{"compound": "Ba4GeBr4", "space_group": "C2/m", "method": "PBEsol", "G_VRH [GPa]": 7.11, "isotropic Young's modulus in the Voigt–Reuss–Hill (VRH) scheme [GPa]": 18.58, "νH": 0.307, "polycrystalline longitudinal elastic wave velocity vl [km s⁻¹]": 2.486, "vt (polycrystal) [km s⁻¹]": 1.312}
{"compound": "NiO (nickelous oxide)", "space_group": "I4/mmm", "method": "rev-vdW-DF2", "remark": "doubtful", "G_VRH [GPa]": 51.32, "isotropic Young's modulus in the Voigt–Reuss–Hill (VRH) scheme [GPa]": 140.0, "νH": 0.364, "expt.": "NiO (Fm-3m): shear modulus 90.77 GPa (single crystal, 298 K), Young's modulus 220 GPa (298 K, fully dense); NiO (trigonal, R-3m): Poisson's ratio 0.278 (single crystal, 296 K, Hill average from single-crystal constants, ultrasonic pulse)"}